Formula  Space group  Functional  Remark  Result  experiment
CsNbB2O6  Pmn21  HSE06 hybrid DFT  -  lattice constant a 7.559 angstrom; b 4.034 angstrom; cell parameter along the c axis 9.791 angstrom  a = 7.527, b = 3.988, c = 9.717 Å (diffraction, on the paper's own axes)
InTiNi2  Fm-3m, No. 225  revPBE+D3  -  volume 13.6 Å3/atom  -
lacunar spinel Nb4GaS8  -  OFR2  -  formation energy -1.13 eV/atom  -
BiBa6B3S12  P21/c, No. 14  BLYP  it relaxed far from the starting structure  volume 28.6 Å3/atom  volume = 25.68 Å³/atom (293 K, diffraction)
rutile CrO2  -  HSE06+D3  -  volume 9.2 Å3/atom  volume = 9.50 Å³/atom (diffraction)
alpha-Mn3O4  -  RPBE  -  bulk modulus B 99 GPa  bulk modulus = 137 GPa (hausmannite, powder, isothermal, K' assumed 4, diamond anvil cell XRD)
C15 V2Hf  Fd-3m, No. 227  optB86b-vdW  -  net spin moment 0.00 μ_B/atom  -
AlSb  F-43m  LAK  -  compressional wave velocity v_p 4.92 km s⁻¹; transverse acoustic velocity 2.90 km s⁻¹; θ_D 303 K  longitudinal speed of sound = 4.91 km/s, transverse speed of sound = 2.84 km/s, Debye temperature = 292 K (referred to 0 K)
xenotime ErPO4  -  SCAN  without LO-TO splitting  ω_max(Γ) 1067 cm-1  highest zone-centre phonon = 1058 cm⁻¹ (295 K, micro-Raman)
PbBrF  P4/nmm  PBE+D3  -  bulk modulus B 45 GPa  -
WCaSr2O6  P21/c, No. 14  HSE06 hybrid DFT  -  volume 13.8 Å3/atom  volume = 13.84 Å³/atom (293 K, diffraction)
Na2Be4B4O11  P1, No. 1  optB88-vdW  -  formation energy -2.74 eV/atom  -